DFT results

Task: estimate the PBE0 result for Li5AlH2F6 in P4332.
Answer: average volume per atom 9.6 Å^3/atom

Task: estimate the r²SCAN result for Cr<sub>2</sub>O<sub>6</sub>W in P-31m, trigonal.
Answer: average volume per atom 9.9 Å^3/atom
As measured, Cr2O6W (P42/mnm) has a volume of 10.28 Å³/atom (diffraction).

Q: What does HSE06 give for Ba<sub>4</sub>O<sub>8</sub>Pd<sub>2</sub>Ti in Immm, orthorhombic?
A: The average volume per atom is 15.4 Å^3/atom.

Q: What does r²SCAN give for Ba2Ca3Si2N6 in C2/c?
A: The average volume per atom is 16.2 Å^3/atom.

Q: What does r²SCAN give for Ru<sub>3</sub>TbZr<sub>2</sub> in P4/mmm, tetragonal?
A: The average volume per atom is 18.1 Å^3/atom.

Q: What does r²SCAN give for Al<sub>2</sub>C<sub>3</sub>Li<sub>3</sub>Sc in Imm2, orthorhombic?
A: The average volume per atom is 10.7 Å^3/atom.

Task: estimate the r²SCAN result for Li<sub>4</sub>Mg<sub>9</sub>O<sub>16</sub>Ta<sub>2</sub> in R-3m, rhombohedral.
Answer: average volume per atom 9.8 Å^3/atom

Q: What does r2SCAN+rVV10 give for Zr5PbB8Bi in P3m1?
A: The average volume per atom is 13.6 Å^3/atom.